Task: estimate the DFT (PBEsol) result for TiNb2Mo3 [Cmm2, #35] ((100) biaxial strain, ε = +3.6%).
Answer: N(E) within ~0.2 eV of E_F 1.061 states/eV per atom, E(ε) − E(0) 41.24 meV atom⁻¹ and average of the two in-plane principal stresses (tension taken as positive) 10.57 GPa

Q: What does PET-OMAD-S (machine-learned potential) give for Ga3NPAs [Imm2, #44] (keeping the Al3NPAs lattice)?
A: The lowest zone-centre optic mode frequency (negative when imaginary) is 72.86 cm-1.

Q: What does HSE06+BSE give for Sr2ScNbO6 [Fm-3m, #225] (keeping the Sr2AlNbO6 lattice)?
A: The lowest direct exciton binding energy is 0.474 eV and the refractive index at 589 nm including excitonic effects is 2.265.

Q: What does DFT (PBEsol) give for Tl3VSe4 [I-43m, #217]?
A: The volume is 28.1 Å^3/atom.

Q: What does mTASK give for K2FeGeTe4 [I-42m, #121] (under uniaxial strain of -1% in the [001] direction) (remark: doubtful: the run may have ended in a false, metastable or unconverged electronic or spin state)?
A: The maximum site-projected spin moment is 3.612 μB.

Q: What does TASK give for isoferroplatinum (FePt3) (remark: not the ground state)?
A: The magnetization M is 1.23 μ_B/atom.
When Fe0.25Pt0.75 (alloy, Fm-3m) is measured, the saturation moment per atom is 0.94 μB (4.2 K, magnetization).

Task: estimate the DD-r2SCANH result for magnesium metasilicate (MgSiO3) [Ibam, #72].
Answer: theoretical direct band gap 9.302 eV
In the lab, MgSiO3 (enstatite, Pbca) shows a band gap of 8.8 eV (300 K, normal-incidence specular reflectance).

Q: What does DFT (PBEsol) give for magnesium orthovanadate (Mg3V2O8) [Cmce, #64] (under uniaxial strain of +3.6% in the [001] direction)?
A: The volume is 11.2 Å^3/atom.

Q: What does vdW-DF-cx give for CsMg4PAs2 [P4/mmm, #123]?
A: The lowest zone-centre optic mode frequency (negative when imaginary) is 51.79 cm-1.

Task: estimate the r2SCAN+D3(BJ) result for titanium trisulfide (TiS3) [Cmcm, #63] (+1.5% (010) biaxial strain, out-of-plane dimension fixed) (remark: without LO-TO splitting).
Answer: top zone-centre optical mode 573 cm-1
In experiments on unstrained TiS3 (monoclinic, P21/m), the highest zone-centre phonon is 556 cm⁻¹ (300 K, Raman spectroscopy).

Task: estimate the HSE06 hybrid DFT result for stannite Cu2ZnGeTe4.
Answer: ΔH_f -0.31 eV atom⁻¹

Task: estimate the DFT (PBEsol) result for Ta2NbPd [P4/mmm].
Answer: N(E) within ~0.2 eV of E_F 0.924 states/eV per atom, mean Fermi velocity ⟨v_F⟩ 3.778 10⁵ m/s, Hill-averaged shear modulus G_H 71.88 GPa, E_Hill 193.9 GPa, single-crystal elastic constant C11 316.2 GPa and single-crystal elastic constant C12 143.1 GPa

Q: What does PET-OMAD-S (machine-learned potential) give for ullmannite-type IrBiS (remark: without LO-TO splitting)?
A: The top zone-centre optical mode is 336 cm-1.
When it is measured, the highest zone-centre phonon is 328.8 cm⁻¹ (single crystal, 295 K, Raman).

Q: What does DFT (PBEsol) give for YZrZn2 [Fm-3m, #225]?
A: The lowest zone-centre optic mode frequency (negative when imaginary) is 127.2 cm-1, the λ is 0.595 and the electron mean free path λ (300 K) is 2.026 nm.

Q: What does DFT-LDA give for Ti2PtS2Se4 [P3m1, #156] (remark: doubtful: it includes the strain energy of another functional's geometry)?
A: The ΔH_f is -0.92 eV atom⁻¹.

Q: What does HSE06 hybrid DFT give for K2NiF4-type rubidium tetrafluorozincate [I4/mmm, #139]?
A: The lowest zone-centre optic mode frequency (negative when imaginary) is 74.99 cm-1.

Q: What does PET-OMAD-S (machine-learned potential) give for BeCd3S4 [I-42m, #121]?
A: The volume is 21.5 Å^3/atom.

Task: estimate the MACE-MPA-0 (machine-learned potential) result for CaZrSn2O7 [C2, #5].
Answer: bulk elastic modulus 94 GPa

Q: What does DFT (PBEsol) give for LuZr2NbO8 [I-4, #82]?
A: The ΔH_f is -3.32 eV atom⁻¹.

Task: estimate the DFT (PBEsol) result for K2LiF3 [C2/c, #15] (remark: doubtful: the cell and its end members may not have kept one structure).
Answer: formation energy referenced to the Fm-3m phases of KF and LiF 109.2 meV atom⁻¹

Task: estimate the r2SCAN meta-GGA result for SrAgZn2In [Imm2, #44].
Answer: unit-cell edge length a 4.429 Å, lattice parameter b 4.441 Å, c-axis lattice parameter 11.53 Å, mass per unit volume 6.458 g/cm^3 and nearest-neighbor distance averaged over all atoms 2.791 Å

Q: What does PET-MAD-S 1.6 (machine-learned potential) give for CaScPt2Ga2 [P-3m1]?
A: The single-crystal elastic constant C44 is 24.18 GPa, the isotropic Poisson ratio (VRH) is 0.329, the polycrystalline longitudinal sound velocity is 3.719 km s⁻¹, the aggregate shear-wave velocity V_S is 1.878 km s⁻¹ and the Debye temperature (elastic) is 233.9 K.

Q: What does CHGNet 0.3.0 (machine-learned potential) give for TiTa2Nb3 [P4/mmm, #123] (under uniaxial strain of +1.5% in the [110] direction)?
A: The volume is 18.2 Å^3/atom.

Task: estimate the PBEsol+D3(BJ) result for ordered Ga0.4Al0.6N [Imm2, #44].
Answer: hole effective mass m_h* harmonically averaged over directions 0.883 m_0